| crystal | symmetry | system | functional | volume [Å^3/atom] | lab value |
|---|---|---|---|---|---|
| MoWN2 | P-6m2, #187 | external pressure of 20 GPa | PET-OMat-S (machine-learned potential) | 10 | - |
| CsTlRuF6 | F-43m, #216 | - | DFT-r2SCAN | 19 | - |
| Zr6RuO | P-1, #2 | - | MACE-MPA-0 (machine-learned potential) | 19 | - |
| Zr3Co4Ge2Si2 | Immm, #71 | - | r2SCAN+rVV10 | 14 | - |
| Y3Ni4Zn2 | C2/m, #12 | - | DFT-r2SCAN | 17 | - |
| Ta5Al | C2/m, #12 | - | MACE-MPA-0 (machine-learned potential) | 18 | - |
| Sc2FeAlC | P4/mmm, #123 | - | DFT-r2SCAN | 15 | - |
| Sb2Se2Te | R-3m, #166 | uniaxial strain ∥ [11-20]: +1% | HSE06+D3 | 29 | unstrained Sb2Se2Te (R3m): volume = 28.79 Å³/atom (diffraction) |
| Sc2Ti2Ir3 | R-3m, #166 | - | DFT-r2SCAN | 18 | - |
| Hf4SnS7Se3 | P3m1, #156 | uniaxial strain ∥ [11-20]: +1.6% | rev-vdW-DF2 | 23 | - |
| Mo7Cu | I4/mmm, #139 | - | PET-OMat-S (machine-learned potential) | 15 | - |
| CoCu4Al7 | Cmm2, #35 | external pressure of 16 GPa | PET-OMat-S (machine-learned potential) | 13 | - |
| SrPb4Se4S | Immm, #71 | -3% biaxial strain parallel to (100) | DFT-r2SCAN | 28 | - |
| Mg2ScO4 | I4/mmm, #139 | - | DFT-PBEsol | 12 | - |
| Hf2Zr2C3O | R-3m | at 15 GPa | r2SCAN+SOC | 12 | - |
| Nb5Al3C | P63/mcm | - | DFT-r2SCAN | 16 | - |